Relaxed structures from a DFT study of interstitial K in SrBi2Ta2O9 (Cmc21)

They can include metastable forms and reference structures, such as a clean host or a free molecule. Learned potentials proposed many of the starting structures, and made any amorphous part.

A periodic cell (Bi16KO72Sr8Ta16, charge +1), relaxed in r2SCAN with forces of up to 0.26 eV/Å left:
113
Lattice="0 0 -11.1166 0 11.1055 -5.5583 12.5713 -2.7764 0" pbc="T T T"
O 10.565 8.448 -15.532
O 1.662 8.374 -15.415
O 6.255 8.428 -15.131
O 12.504 3.918 -14.102
O 3.924 7.307 -14.124
Ta 10.492 4.184 -13.982
O 8.604 4.61 -14.009
Ta 2.09 6.986 -14.027
Sr 12.553 6.963 -13.987
Bi 5.032 4.053 -13.628
Bi 7.536 6.924 -13.58
Bi 5.024 9.583 -13.569
O 10.403 2.68 -12.756
O 10.521 8.218 -12.773
O 2.038 5.523 -12.719
O 1.699 2.748 -12.643
O 10.866 5.473 -12.583
O 1.647 8.296 -12.627
O 6.329 2.795 -12.422
O 6.257 5.52 -12.411
O 6.252 8.246 -12.339
O 8.599 6.658 -11.493
O 8.595 0.961 -11.399
O 12.495 1.615 -11.313
Ta 2.045 4.164 -11.296
O 3.915 9.292 -11.283
Sr 0.001 1.394 -11.212
Ta 10.431 1.377 -11.222
O 3.9 3.899 -11.235
Sr 12.519 4.154 -11.183
Bi 7.638 4.384 -11.154
Ta 10.449 6.955 -11.228
O 12.513 7.154 -11.234
Ta 2.093 9.696 -11.233
Bi 7.519 -1.23 -10.797
Bi 5.095 7.093 -10.758
Bi 5.141 1.566 -10.749
O 10.349 2.866 -9.966
O 10.404 8.432 -9.979
O 2.059 0.045 -9.937
O 1.924 5.623 -9.925
O 10.808 0.072 -9.814
O 6.699 2.714 -9.837
O 1.69 2.835 -9.844
O 10.623 5.602 -9.801
O 1.622 8.379 -9.837
O 6.546 5.717 -9.691
O 6.264 0.017 -9.542
O 6.26 8.418 -9.471
O 3.957 1.688 -8.627
K 3.517 4.264 -8.552
O 8.619 -1.15 -8.496
O 0.015 1.171 -8.509
Ta 2.112 1.382 -8.464
O 12.407 3.976 -8.502
Ta 2.011 7.014 -8.453
O 3.864 7.231 -8.529
Ta 10.523 -1.387 -8.438
Sr 12.524 1.416 -8.425
Ta 10.37 4.154 -8.414
Sr 12.483 6.953 -8.438
O 8.436 4.358 -8.29
Bi 6.271 4.006 -8.069
Bi 4.971 9.638 -7.976
Bi 7.775 0.952 -7.934
Bi 7.616 7.093 -7.939
O 10.401 2.626 -7.196
O 10.428 8.21 -7.225
O 2.072 -0.062 -7.142
O 10.893 -0.075 -7.06
O 1.748 2.775 -7.09
O 1.923 5.55 -7.117
O 1.619 8.32 -7.081
O 10.723 5.477 -7.02
O 6.299 -0.146 -6.794
O 6.292 8.383 -6.769
O 6.456 5.741 -6.692
O 6.783 2.551 -6.554
O 8.685 0.762 -5.776
O 12.555 7.186 -5.781
O 3.912 9.326 -5.826
O 12.501 1.614 -5.683
O 3.948 3.885 -5.724
Sr 12.541 4.154 -5.662
Ta 10.465 6.962 -5.653
Ta 2.067 9.72 -5.689
Sr 0.013 1.377 -5.648
Ta 10.494 1.372 -5.641
Ta 2.124 4.161 -5.642
O 8.596 6.807 -5.619
Bi 5.157 1.65 -5.273
Bi 7.557 -1.231 -5.158
Bi 5.032 7.096 -5.242
Bi 7.69 4.452 -5.003
O 2.089 0.056 -4.382
O 10.316 2.871 -4.413
O 2.055 5.619 -4.353
O 1.673 2.816 -4.297
O 10.824 5.613 -4.276
O 10.869 0.049 -4.241
O 6.273 0.125 -4.022
O 6.336 2.955 -3.983
O 6.23 5.671 -3.96
O 8.591 -1.034 -2.958
O 3.954 1.782 -3.04
O 12.554 -1.642 -2.947
Ta 10.474 -1.36 -2.879
Ta 2.124 1.394 -2.921
Sr 12.561 1.393 -2.876
Bi 7.558 1.224 -2.43
O 2.131 -0.043 -1.604
O 10.849 -0.079 -1.479
O 6.231 -0.027 -1.232

A periodic cell (Bi36KO162Sr18Ta36, charge +1), relaxed in r2SCAN:
253
Lattice="12.5713 8.3291 0 12.5713 -8.3291 0 0 0 -16.6749" pbc="T T T"
Bi 7.558 -1.161 -16.279
Bi 17.763 -1.118 -16.348
Bi 5.024 1.592 -16.323
Bi 7.582 4.302 -16.251
Bi 17.674 4.335 -16.328
Bi 20.278 1.659 -16.076
O 10.567 -2.652 -15.512
O 14.674 -2.703 -15.506
O 2.123 0.088 -15.508
O 22.923 0.091 -15.519
O 10.451 2.887 -15.529
O 14.671 2.854 -15.492
O 10.861 -5.488 -15.39
O 14.258 -5.498 -15.402
O 14.298 0.05 -15.407
O 10.846 0.073 -15.369
O 10.929 5.612 -15.359
O 14.279 5.611 -15.408
O 6.311 -2.647 -15.107
O 18.89 -2.641 -15.125
O 6.262 0.118 -15.101
O 6.275 2.869 -15.073
O 18.942 0.171 -15.021
O 18.841 2.914 -15.036
O 12.544 -7.198 -14.109
O 8.623 -1.019 -14.095
O 16.556 -0.988 -14.109
O 3.942 1.793 -14.069
O 12.58 3.918 -14.05
O 8.634 4.557 -14.103
O 16.531 4.568 -14.102
Ta 10.524 -6.928 -13.98
Ta 14.681 -6.908 -14.015
Sr 12.581 -4.107 -13.989
O 12.596 -1.581 -14.036
Ta 10.481 -1.357 -13.996
Ta 14.716 -1.361 -14.012
Sr 12.596 1.39 -13.985
O 21.215 1.823 -14.017
Ta 10.491 4.183 -14
Ta 14.692 4.184 -14.005
Sr 12.597 6.942 -13.963
Bi 7.548 -4.257 -13.476
Bi 17.583 -4.32 -13.523
Bi 5.015 -1.542 -13.548
Bi 20.129 -1.548 -13.512
Bi 7.521 1.238 -13.518
Bi 17.604 1.247 -13.521
O 10.461 -2.864 -12.752
O 14.715 -2.848 -12.74
O 2.093 -0.057 -12.734
O 23.03 -0.081 -12.734
O 10.456 2.692 -12.745
O 14.718 2.716 -12.722
O 10.903 -5.603 -12.601
O 14.234 -5.597 -12.625
O 10.87 -0.047 -12.6
O 14.319 -0.035 -12.617
O 10.87 5.501 -12.601
O 14.275 5.513 -12.617
O 18.84 -2.851 -12.337
O 6.274 -2.836 -12.323
O 6.249 -0.066 -12.327
O 18.876 -0.068 -12.313
O 6.288 2.705 -12.317
O 18.844 2.712 -12.318
O 16.512 -4.562 -11.34
O 8.62 -4.516 -11.325
O 12.578 -3.894 -11.292
O 3.941 -1.754 -11.33
O 21.187 -1.772 -11.313
O 8.609 1.018 -11.317
O 16.535 1.021 -11.277
O 12.578 1.633 -11.296
O 12.567 7.197 -11.29
Sr 12.573 -6.946 -11.184
Ta 10.474 -4.16 -11.231
Ta 14.662 -4.171 -11.24
Ta 2.095 -1.383 -11.233
Sr 12.585 -1.371 -11.219
Ta 10.46 1.387 -11.234
Ta 14.685 1.388 -11.225
Sr 12.571 4.157 -11.211
Ta 10.466 6.93 -11.218
Bi 7.523 -1.185 -10.754
Bi 17.583 -1.21 -10.782
Bi 5.012 1.577 -10.752
Bi 20.086 1.568 -10.793
Bi 7.532 4.342 -10.762
Bi 17.562 4.361 -10.759
O 10.45 -2.682 -9.97
O 14.703 -2.694 -9.963
O 2.127 0.093 -9.955
O 23.008 0.089 -9.957
O 10.45 2.868 -9.967
O 14.686 2.877 -9.957
O 10.862 -5.486 -9.835
O 14.268 -5.487 -9.837
O 10.863 0.069 -9.84
O 14.278 0.064 -9.834
O 10.869 5.617 -9.833
O 14.254 5.625 -9.838
O 6.264 -2.664 -9.562
O 18.822 -2.688 -9.568
O 18.845 0.107 -9.603
O 18.81 2.866 -9.583
O 6.259 0.106 -9.543
O 6.288 2.876 -9.544
O 12.573 -1.615 -8.55
O 8.608 -1 -8.551
O 16.514 -0.999 -8.551
O 8.611 4.573 -8.562
O 16.506 4.569 -8.552
O 12.568 -7.18 -8.536
Ta 10.455 -6.913 -8.453
Ta 14.658 -6.917 -8.454
Ta 10.467 -1.359 -8.463
Ta 14.666 -1.382 -8.468
Sr 12.551 1.404 -8.456
O 3.937 1.803 -8.527
O 21.178 1.802 -8.496
O 12.553 3.927 -8.527
Ta 10.465 4.183 -8.452
Ta 14.656 4.205 -8.463
Sr 12.555 -4.143 -8.431
Sr 12.551 6.965 -8.424
Bi 7.537 -4.251 -8.074
Bi 17.583 1.229 -8.089
Bi 17.591 -4.331 -8
Bi 20.144 -1.582 -8.02
Bi 5.01 -1.549 -7.95
Bi 7.538 1.211 -7.978
O 14.642 -2.858 -7.175
O 10.502 -2.836 -7.196
O 2.101 -0.066 -7.176
O 23.009 -0.061 -7.179
O 10.404 2.7 -7.191
O 14.642 2.715 -7.199
O 10.881 -5.611 -7.055
O 14.235 -5.605 -7.055
O 10.853 -0.053 -7.066
O 14.245 -0.054 -7.074
O 10.874 5.499 -7.067
O 14.252 5.516 -7.055
O 18.91 0.004 -6.889
O 18.834 2.725 -6.877
O 18.858 -2.856 -6.792
O 6.308 -2.84 -6.781
O 6.256 -0.058 -6.761
O 6.301 2.719 -6.766
O 8.61 -4.478 -5.964
O 21.19 -1.811 -5.869
O 16.503 -4.549 -5.758
O 3.935 -1.736 -5.753
O 8.599 0.986 -5.766
O 12.518 1.627 -5.779
Ta 10.448 -4.159 -5.689
Ta 14.661 -4.194 -5.685
O 12.523 -3.967 -5.7
Ta 2.092 -1.382 -5.683
Sr 12.554 -1.41 -5.656
Ta 23.022 -1.4 -5.675
O 16.481 1.058 -5.736
Ta 10.461 1.382 -5.679
Ta 14.629 1.378 -5.742
Sr 12.552 4.158 -5.663
O 12.531 7.194 -5.74
Sr 12.52 -6.941 -5.633
Bi 20.208 1.565 -5.603
Bi 7.531 4.285 -5.255
Bi 7.569 -1.176 -5.188
Bi 17.719 -1.25 -5.2
Bi 5.033 1.549 -5.205
Bi 17.714 4.308 -5.179
O 10.422 -2.685 -4.417
O 14.61 -2.721 -4.414
O 2.033 0.08 -4.386
O 22.948 0.077 -4.391
O 10.43 2.857 -4.412
O 14.579 2.857 -4.412
O 10.656 -5.502 -4.252
O 14.246 -5.512 -4.28
O 19.238 -0.06 -4.287
O 10.851 0.06 -4.278
O 14.252 0.065 -4.29
O 10.809 5.616 -4.272
O 14.233 5.63 -4.282
O 19.121 2.91 -4.15
O 18.86 -2.783 -3.994
O 6.261 0.078 -3.981
O 6.309 2.829 -3.999
O 6.332 -2.681 -3.937
O 16.527 -1.11 -3.128
O 12.454 -7.134 -2.952
O 12.56 -1.626 -2.958
O 8.604 -1.046 -2.983
K 16.135 1.461 -3.031
O 3.938 1.709 -2.995
O 12.532 3.924 -3.011
O 16.487 4.439 -3.015
Ta 14.672 -6.91 -2.897
Sr 12.524 -4.171 -2.884
Ta 10.475 -1.365 -2.89
Ta 14.685 -1.413 -2.927
Sr 12.551 1.387 -2.858
Ta 22.974 1.378 -2.861
Ta 10.519 4.156 -2.88
Ta 14.624 4.238 -2.907
O 8.621 4.45 -2.913
Sr 12.539 6.993 -2.884
O 21.043 1.575 -2.729
Bi 18.896 1.233 -2.479
Bi 17.639 -4.307 -2.435
Bi 20.358 -1.831 -2.366
Bi 5.043 -1.453 -2.433
Bi 7.551 1.258 -2.389
Bi 7.675 -4.013 -2.326
O 10.457 -2.87 -1.649
O 14.695 -2.842 -1.616
O 23.018 -0.126 -1.616
O 2.029 -0.047 -1.611
O 10.492 2.674 -1.631
O 14.561 2.768 -1.577
O 10.769 -5.61 -1.474
O 14.259 -5.59 -1.515
O 10.845 -0.068 -1.485
O 14.347 -0.015 -1.546
O 10.926 5.483 -1.508
O 14.225 5.548 -1.518
O 18.882 -2.918 -1.225
O 6.34 -2.715 -1.209
O 6.247 -0.033 -1.214
O 6.292 2.679 -1.219
O 19.035 2.977 -1.113
O 19.372 -0.22 -0.938
O 3.943 -1.719 -0.258
O 16.521 -4.554 -0.208
O 12.584 -3.92 -0.212
O 21.295 -2.005 -0.234
O 8.614 1.042 -0.219
O 16.552 1.089 -0.187
O 12.546 1.583 -0.155
Sr 12.565 -6.925 -0.109
O 8.632 -4.306 -0.095
Ta 14.683 -4.166 -0.117
Ta 10.502 -4.139 -0.089
Ta 2.108 -1.385 -0.111
Sr 12.603 -1.364 -0.093
Ta 10.487 1.384 -0.094
Ta 14.73 1.38 -0.097
Sr 12.604 4.119 -0.076
Ta 10.526 6.917 -0.081
O 12.55 7.211 -0.14

A periodic cell (Bi16KO72Sr8Ta16, charge +1), relaxed in r2SCAN with forces of up to 0.22 eV/Å left:
113
Lattice="0 0 -11.1166 0 11.1055 -5.5583 12.5713 -2.7764 0" pbc="T T T"
O 1.439 8.414 -15.462
O 10.437 8.409 -15.5
O 6.261 8.423 -15.102
O 3.701 7.594 -14.398
O 8.604 4.547 -14.183
O 12.491 3.902 -14.127
Ta 1.887 7.028 -14.124
Ta 10.429 4.171 -14.009
Sr 12.505 7.01 -13.959
Bi 7.579 6.721 -13.492
Bi 5.039 9.522 -13.533
O 1.986 5.524 -12.769
O 10.418 2.687 -12.739
K 4.369 6.138 -12.701
O 10.463 8.232 -12.732
O 1.697 2.721 -12.63
O 10.842 5.481 -12.616
O 1.645 8.286 -12.633
O 6.508 5.182 -12.436
O 6.173 8.083 -12.359
O 6.373 2.511 -12.299
O 3.925 3.824 -11.394
O 8.632 0.967 -11.323
O 12.547 1.62 -11.263
O 8.609 6.562 -11.303
O 12.549 7.156 -11.27
O 3.938 9.351 -11.284
Sr 0 1.42 -11.181
Ta 10.468 1.382 -11.205
Ta 2.092 4.161 -11.247
Sr 12.56 4.151 -11.194
Ta 10.461 6.924 -11.211
Ta 2.089 9.697 -11.231
Bi 7.564 -1.3 -10.707
Bi 5.061 1.506 -10.691
Bi 7.573 4.333 -10.747
Bi 5.052 7.279 -10.261
O 2.168 5.65 -9.966
O 10.457 8.4 -9.95
O 2.069 0.065 -9.945
O 10.413 2.859 -9.943
O 10.839 0.049 -9.818
O 1.724 2.835 -9.841
O 10.838 5.579 -9.829
O 1.718 8.358 -9.836
O 6.296 2.866 -9.558
O 6.306 0.078 -9.533
O 6.33 5.641 -9.496
O 6.419 8.521 -9.351
O 12.562 -1.602 -8.512
O 8.603 -1.019 -8.476
O 3.957 1.728 -8.526
O 0.009 6.678 -8.523
Ta 10.457 -1.371 -8.428
Ta 2.103 1.4 -8.445
Sr 12.566 1.368 -8.413
Ta 10.436 4.175 -8.425
O 8.608 4.545 -8.399
Ta 2.042 6.942 -8.424
Sr 12.556 6.945 -8.446
O 3.937 7.353 -8.353
Bi 7.594 1.189 -7.982
Bi 5.059 3.985 -7.966
Bi 7.633 6.754 -7.866
Bi 5.048 9.648 -7.831
O 2.086 -0.081 -7.169
O 10.484 2.677 -7.172
O 2.083 5.447 -7.183
O 10.366 8.234 -7.193
O 1.706 2.715 -7.051
O 10.883 5.501 -7.059
O 10.874 -0.069 -7.046
O 1.639 8.271 -7.048
O 6.313 2.645 -6.802
O 6.267 5.465 -6.766
O 6.308 -0.097 -6.749
O 6.327 8.256 -6.697
O 8.635 0.931 -5.756
O 3.966 3.789 -5.766
O 12.51 7.267 -5.799
O 3.895 9.369 -5.757
Ta 10.488 1.359 -5.652
O 12.562 1.591 -5.712
Ta 2.129 4.133 -5.671
Sr 12.493 4.106 -5.702
O 8.619 6.543 -5.743
Ta 10.494 6.937 -5.654
Ta 2.042 9.724 -5.687
Sr 0.006 1.371 -5.646
Bi 5.134 1.421 -5.315
Bi 7.646 -1.174 -5.157
Bi 7.56 4.381 -5.199
Bi 5.006 7.113 -5.239
O 2.069 0.065 -4.392
O 10.419 2.84 -4.402
O 2.074 5.627 -4.413
O 10.882 0.035 -4.275
O 1.737 2.809 -4.267
O 10.866 5.607 -4.282
O 6.404 2.74 -4.067
O 6.324 0.077 -3.993
O 6.229 5.66 -3.992
O 8.645 -0.987 -3.022
O 12.558 -1.637 -2.938
Ta 10.504 -1.389 -2.869
Ta 2.102 1.386 -2.896
Sr 12.57 1.377 -2.871
O 3.984 1.636 -2.925
Bi 5.153 3.588 -2.532
Bi 7.692 1.12 -2.382
O 2.073 -0.093 -1.627
O 10.867 -0.059 -1.49
O 6.36 -0.138 -1.168

A periodic cell (Bi16KO72Sr8Ta16, charge +1), relaxed in r2SCAN with forces of up to 0.22 eV/Å left:
113
Lattice="0 0 -11.1166 0 11.1055 -5.5583 12.5713 -2.7764 0" pbc="T T T"
O 10.468 8.419 -15.513
O 1.702 8.393 -15.391
O 6.305 8.453 -15.148
O 12.55 3.921 -14.078
O 8.636 4.57 -14.076
O 3.968 7.296 -14.108
Ta 10.508 4.181 -13.985
Ta 2.127 6.971 -14.03
Sr 0.005 9.732 -13.991
Bi 5.017 4.006 -13.566
Bi 5.116 9.665 -13.636
Bi 7.589 6.73 -13.539
O 2.06 5.441 -12.817
O 10.394 2.68 -12.745
O 10.48 8.256 -12.745
O 10.901 5.493 -12.617
O 1.722 8.26 -12.612
O 6.396 8.331 -12.413
O 6.272 2.688 -12.314
O 6.258 5.454 -12.345
O 3.739 3.595 -11.603
O 12.496 1.632 -11.373
Ta 1.903 4.101 -11.363
O 8.647 6.546 -11.428
O 8.577 1.007 -11.264
O 12.566 7.176 -11.291
O 3.974 9.423 -11.308
Ta 2.097 9.714 -11.254
Sr 12.516 -1.451 -11.195
Ta 10.422 1.372 -11.223
Sr 12.565 4.17 -11.202
Ta 10.477 6.935 -11.231
Bi 5.15 7.444 -10.9
Bi 7.561 -1.215 -10.792
Bi 5.049 1.578 -10.755
Bi 7.565 4.37 -10.739
O 2.112 0.089 -9.98
O 10.462 2.848 -9.954
O 1.961 5.611 -10.037
O 10.381 8.395 -9.967
O 1.684 2.829 -9.862
O 1.689 8.392 -9.853
O 10.881 0.057 -9.85
K 4.286 4.955 -9.766
O 10.847 5.595 -9.842
O 6.481 5.89 -9.669
O 6.197 2.992 -9.568
O 6.302 0.085 -9.542
O 6.356 8.554 -9.548
O 3.913 7.309 -8.617
O 8.643 -0.956 -8.524
O 0 1.156 -8.526
Ta 2.101 1.411 -8.463
O 3.956 1.726 -8.498
O 12.553 3.945 -8.477
O 8.603 4.537 -8.53
Ta 2.074 6.967 -8.469
Ta 10.496 -1.369 -8.446
Sr 0.009 4.191 -8.443
Ta 10.45 4.176 -8.445
Sr 12.549 6.916 -8.418
Bi 7.654 1.136 -7.955
Bi 7.581 6.749 -7.984
Bi 5.045 9.559 -7.937
Bi 5.116 3.759 -7.448
O 2.196 5.41 -7.25
O 2.073 -0.099 -7.213
O 10.444 2.684 -7.189
O 10.431 8.236 -7.173
O 10.91 -0.042 -7.069
O 1.725 2.723 -7.056
O 1.716 8.249 -7.055
O 10.821 5.499 -7.049
O 6.332 -0.108 -6.787
O 6.299 8.222 -6.792
O 6.352 5.444 -6.721
O 6.48 2.54 -6.532
O 8.657 0.966 -5.795
O 0.017 4.439 -5.759
O 3.951 9.344 -5.77
Sr 12.569 -1.412 -5.669
Ta 10.496 1.381 -5.677
Ta 2.068 4.168 -5.663
Ta 10.452 6.923 -5.651
O 12.568 7.149 -5.738
Ta 2.104 9.714 -5.675
O 3.95 3.747 -5.556
Sr 12.558 4.196 -5.644
O 8.615 6.549 -5.639
Bi 7.677 -1.162 -5.16
Bi 5.06 7.102 -5.189
Bi 7.657 4.356 -5.077
Bi 5.052 1.448 -5.023
O 2.094 5.677 -4.456
O 2.099 0.098 -4.44
O 10.452 2.844 -4.396
O 10.877 0.037 -4.304
O 1.649 2.839 -4.281
O 10.873 5.596 -4.274
O 6.353 0.109 -3.95
O 6.286 5.639 -3.99
O 6.337 2.84 -3.901
O 12.523 -1.7 -3.026
O 8.63 -0.987 -3.006
O 3.904 1.734 -2.978
Ta 10.472 -1.39 -2.886
Ta 2.045 1.378 -2.923
Sr 12.498 1.412 -2.918
Bi 7.552 1.283 -2.375
O 2.074 -0.104 -1.652
O 1.488 2.668 -1.557
O 10.833 -0.068 -1.499
O 6.287 -0.092 -1.203

A periodic cell (Bi16KO72Sr8Ta16, charge +1), relaxed in r2SCAN with forces of up to 0.20 eV/Å left:
113
Lattice="0 0 -11.1166 0 11.1055 -5.5583 12.5713 -2.7764 0" pbc="T T T"
O 10.467 8.459 -15.604
O 1.687 8.347 -15.417
O 6.276 8.401 -15.086
O 0.042 6.615 -14.152
O 8.65 4.483 -14.09
O 3.936 7.332 -14.065
Sr 0.061 9.741 -14.061
Ta 10.511 4.142 -14.047
Ta 2.059 6.93 -13.997
Bi 5.002 4.037 -13.465
Bi 7.551 6.781 -13.538
Bi 4.993 9.508 -13.526
O 10.519 8.19 -12.856
O 10.492 2.65 -12.787
O 2.117 5.442 -12.745
O 11.07 5.423 -12.674
O 1.732 2.701 -12.607
O 1.697 8.246 -12.623
O 6.284 2.672 -12.315
O 6.284 5.455 -12.295
O 6.309 8.224 -12.332
O 8.813 6.396 -11.598
Ta 10.658 6.875 -11.377
O 3.963 9.34 -11.381
O 0.066 9.937 -11.383
O 8.626 0.997 -11.331
O 3.963 3.774 -11.278
O 0.009 4.372 -11.307
Sr 0.017 1.388 -11.201
Ta 10.468 1.375 -11.241
Ta 2.112 4.137 -11.217
Sr 0.047 6.873 -11.178
Ta 2.132 9.692 -11.234
Bi 5.003 1.539 -10.794
Bi 7.507 -1.252 -10.739
Bi 7.516 4.328 -10.732
Bi 5.034 7.104 -10.72
O 10.625 8.412 -10.084
O 2.072 0.062 -9.961
O 10.475 2.86 -9.996
O 2.107 5.624 -9.959
O 10.877 5.61 -9.861
O 10.877 0.061 -9.839
O 1.704 2.82 -9.842
O 1.717 8.372 -9.849
O 6.253 0.095 -9.584
O 6.35 5.713 -9.552
K 8.385 7.674 -9.629
O 6.159 8.588 -9.627
O 6.273 2.822 -9.543
O 8.609 -1.037 -8.565
Ta 10.453 -1.366 -8.485
O 0.008 1.15 -8.535
O 3.934 1.792 -8.547
Ta 10.468 4.175 -8.468
O 8.617 4.47 -8.521
O 0.012 6.707 -8.514
O 3.958 7.316 -8.534
Ta 2.068 1.389 -8.447
Sr 0 4.172 -8.44
Ta 2.113 6.942 -8.443
Sr -0.001 9.709 -8.431
Bi 7.462 1.302 -8.084
Bi 5.008 9.509 -8.002
Bi 4.882 3.86 -7.945
Bi 7.378 6.494 -7.421
O 10.351 8.159 -7.291
O 2.14 -0.097 -7.198
O 10.49 2.655 -7.225
O 2.134 5.448 -7.192
O 10.852 -0.085 -7.055
O 1.672 2.708 -7.076
O 10.828 5.475 -7.055
O 1.714 8.267 -7.058
O 6.207 -0.037 -6.844
O 6.231 2.625 -6.791
O 6.203 8.211 -6.695
O 6.022 5.282 -6.484
O 3.894 3.651 -5.816
O 0.021 4.405 -5.751
O 12.535 7.18 -5.77
O 8.604 1.046 -5.741
Sr 0.012 1.375 -5.664
Ta 10.463 1.368 -5.701
Ta 2.059 4.144 -5.662
Sr 12.568 4.152 -5.681
Ta 10.493 6.937 -5.679
O 3.946 9.324 -5.652
Ta 2.122 9.691 -5.673
O 8.606 6.516 -5.553
Bi 7.449 -0.961 -5.337
Bi 4.911 1.571 -5.175
Bi 7.503 4.207 -4.996
Bi 4.886 7.108 -5.04
O 10.472 2.868 -4.454
O 2.106 0.06 -4.407
O 2.207 5.609 -4.41
O 10.917 0.067 -4.296
O 1.682 2.802 -4.279
O 10.9 5.606 -4.282
O 6.234 0.171 -4
O 6.21 2.851 -3.944
O 6.219 5.596 -3.874
O 8.682 -1.001 -3.076
O 3.943 1.752 -2.992
Ta 10.521 -1.364 -2.918
O 0.013 1.13 -2.915
Ta 2.105 1.382 -2.881
Sr 0.017 4.134 -2.849
Bi 7.528 1.202 -2.386
O 2.135 -0.114 -1.629
O 10.872 -0.099 -1.497
O 6.276 -0.126 -1.234

A periodic cell (Bi16KO72Sr8Ta16, charge +1), relaxed in HSE06 with forces of up to 0.11 eV/Å left:
113
Lattice="0 0 -11.1166 0 11.1055 -5.5583 12.5713 -2.7764 0" pbc="T T T"
O 10.582 8.411 -15.506
O 1.672 8.365 -15.441
O 6.266 8.43 -15.115
O 12.484 3.929 -14.138
O 8.61 4.549 -14.053
O 3.903 7.254 -14.126
Ta 10.518 4.171 -13.982
Ta 2.088 6.981 -14.043
Sr 12.553 6.96 -13.999
Bi 5.012 4.037 -13.569
Bi 7.526 6.935 -13.518
Bi 5.035 9.571 -13.494
O 10.541 8.241 -12.75
O 10.427 2.708 -12.74
O 1.668 2.756 -12.667
O 1.972 5.533 -12.73
O 1.639 8.299 -12.655
O 10.857 5.486 -12.619
O 6.325 2.799 -12.42
O 6.287 5.485 -12.431
O 6.234 8.205 -12.337
O 8.611 6.66 -11.502
O 8.609 1.011 -11.426
O 12.477 1.616 -11.324
O 3.857 3.942 -11.3
Ta 2.017 4.166 -11.31
O 3.889 9.356 -11.339
Sr 12.568 -1.393 -11.236
Ta 10.452 1.378 -11.215
Sr 12.519 4.158 -11.196
Ta 10.454 6.95 -11.223
O 12.503 7.129 -11.241
Ta 2.075 9.695 -11.248
Bi 7.602 4.368 -11.112
Bi 7.513 -1.225 -10.72
Bi 5.121 1.534 -10.666
Bi 5.114 7.085 -10.666
O 10.42 8.4 -9.965
O 2.014 0.027 -9.941
O 10.802 0.042 -9.851
O 1.679 2.823 -9.872
O 10.381 2.831 -9.941
O 1.886 5.602 -9.926
O 1.635 8.36 -9.862
O 6.581 2.776 -9.822
O 10.638 5.574 -9.833
O 6.498 5.666 -9.736
O 6.249 0.022 -9.555
O 6.23 8.436 -9.447
O 3.916 1.647 -8.647
K 3.563 4.253 -8.585
O 3.843 7.158 -8.552
O 8.638 -1.145 -8.487
O 0.005 1.174 -8.529
Ta 2.078 1.378 -8.477
O 12.398 3.975 -8.496
Ta 2.012 6.999 -8.466
Sr 12.497 6.955 -8.459
Ta 10.534 -1.392 -8.435
Sr 12.53 1.415 -8.447
Ta 10.396 4.155 -8.418
O 8.462 4.349 -8.294
Bi 6.36 4.047 -8.017
Bi 5.008 9.708 -7.92
Bi 7.803 0.938 -7.829
Bi 7.669 7.151 -7.785
O 10.403 2.645 -7.179
O 10.486 8.25 -7.21
O 2.014 -0.051 -7.145
O 10.915 -0.06 -7.096
O 1.741 2.774 -7.111
O 1.911 5.539 -7.134
O 10.734 5.497 -7.051
O 1.633 8.317 -7.102
O 6.316 -0.176 -6.789
O 6.429 5.835 -6.699
O 6.318 8.461 -6.739
O 6.756 2.5 -6.538
O 3.901 9.405 -5.861
O 8.715 0.728 -5.808
O 12.548 7.169 -5.796
Sr 0.016 1.362 -5.665
O 12.489 1.618 -5.705
O 3.928 3.909 -5.737
Ta 2.127 4.157 -5.659
Sr 12.55 4.158 -5.681
O 8.624 6.902 -5.721
Ta 10.503 6.96 -5.657
Ta 2.066 9.722 -5.704
Ta 10.532 1.376 -5.647
Bi 5.198 1.629 -5.244
Bi 5.086 7.077 -5.205
Bi 7.587 -1.234 -5.059
Bi 7.677 4.412 -4.896
O 2.056 0.039 -4.383
O 10.33 2.829 -4.4
O 2.013 5.605 -4.363
O 10.884 0.03 -4.276
O 1.669 2.807 -4.323
O 10.8 5.596 -4.31
O 6.315 0.148 -4.022
O 6.312 2.973 -3.972
O 6.24 5.677 -3.966
O 12.547 -1.637 -2.976
O 8.621 -1.054 -2.984
O 3.924 1.761 -3.019
Ta 10.508 -1.36 -2.884
Ta 2.108 1.394 -2.935
Sr 12.565 1.396 -2.895
Bi 7.581 1.266 -2.346
O 2.072 -0.027 -1.607
O 10.852 -0.054 -1.512
O 6.256 0.005 -1.233
